{"formula": "tetragonal VTiC₂", "sg": "P4/mmm, No. 123", "xc": "DFT-PBE", "remark": "doubtful: it includes the strain energy of another functional's geometry", "E_form [eV/atom]": -0.68}
{"formula": "orthorhombic InTlAsBr", "sg": "Fmmm, No. 69", "xc": "DFT-PBE", "E_form [eV/atom]": -0.35}
{"formula": "hexagonal SnCo₄P", "sg": "P6̄m2, No. 187", "xc": "DFT-PBE", "E_form [eV/atom]": 0.06}
{"formula": "trigonal GaTlS₂", "sg": "P3m1, No. 156", "xc": "DFT (LDA)", "remark": "doubtful: it includes the strain energy of another functional's geometry", "E_form [eV/atom]": -0.43}
{"formula": "monoclinic CrCu₃F₇", "sg": "C2/c, No. 15", "xc": "PBE+U", "E_form [eV/atom]": -2.05}
{"formula": "orthorhombic NbZr₂TiSi₈", "sg": "Pmm2, No. 25", "xc": "revTPSS", "remark": "doubtful: it includes the strain energy of another functional's geometry", "E_form [eV/atom]": -0.69}
{"formula": "tetragonal SnPt₂YP", "sg": "P4/nmm, No. 129", "xc": "PET-MAD-S 1.6 (machine-learned potential)", "E_form [eV/atom]": -0.90}
{"formula": "VFe4ZnO8", "sg": "Imm2", "xc": "PBE+U", "E_form [eV/atom]": -1.79}
{"formula": "CdFeTa2O7", "sg": "Ima2", "xc": "PBE+U", "E_form [eV/atom]": -2.65}
{"formula": "monoclinic Ni₃ZrGeSi₃", "sg": "Pm, No. 6", "xc": "DFT-PBEsol", "E_form [eV/atom]": -0.50}
{"formula": "rhombohedral InSbNi₂O₆", "sg": "R3, No. 146", "xc": "DFT-PBEsol", "E_form [eV/atom]": -1.19}
{"formula": "InGa2AlO6", "sg": "R3", "xc": "DFT-PBE", "E_form [eV/atom]": -2.02}
{"formula": "tetragonal In₂AgGe₂", "sg": "I4₁/amd, No. 141", "xc": "WC", "remark": "doubtful: it includes the strain energy of another functional's geometry", "E_form [eV/atom]": 0.17}
{"formula": "LiAuPbN2", "sg": "P-4m2", "xc": "DFT-PBE", "E_form [eV/atom]": 0.77}
{"formula": "rhombohedral Pd₄Y₃", "sg": "R3̄, No. 148", "xc": "DFT-PBEsol", "E_form [eV/atom]": -0.90, "experimental value": "formation enthalpy = -650 kJ/mol (give or take 0.038, by direct-synthesis calorimetry)"}
{"formula": "tetragonal In₈Ni₂AuAg", "sg": "P422, No. 89", "xc": "DFT-PBEsol", "E_form [eV/atom]": -0.11}
{"formula": "C49 HfSi₂", "sg": "Cmcm, No. 63", "xc": "SCAN", "E_form [eV/atom]": -0.53}
{"formula": "monoclinic ZnSr₂TeO₆", "sg": "C2/m, No. 12", "xc": "DFT-PBE", "remark": "doubtful: it includes the strain energy of another functional's geometry", "E_form [eV/atom]": -1.99}
{"formula": "tetragonal Ta₃Zr₂C₂N₃", "sg": "I4mm, No. 107", "xc": "DFT-PBE", "E_form [eV/atom]": -1.03}
{"formula": "CaLi5", "sg": "P6/mmm", "xc": "DFT (LDA)", "E_form [eV/atom]": 0.02}
{"formula": "hexagonal Ru₃LuSi₂", "sg": "P6/mmm, No. 191", "xc": "SCAN", "remark": "doubtful: it includes the strain energy of another functional's geometry", "E_form [eV/atom]": -0.67}
{"formula": "tetragonal Ni₃Ru₃MoTi", "sg": "P4mm, No. 99", "xc": "DFT-PBEsol", "E_form [eV/atom]": -0.19}
{"formula": "rhombohedral Al₂BiLaO₆", "sg": "R32, No. 155", "xc": "SevenNet-l3i5 (machine-learned potential)", "E_form [eV/atom]": -2.68}
{"formula": "Co2NiAl", "sg": "Pmmm", "xc": "PET-OMat-S (machine-learned potential)", "E_form [eV/atom]": -0.17}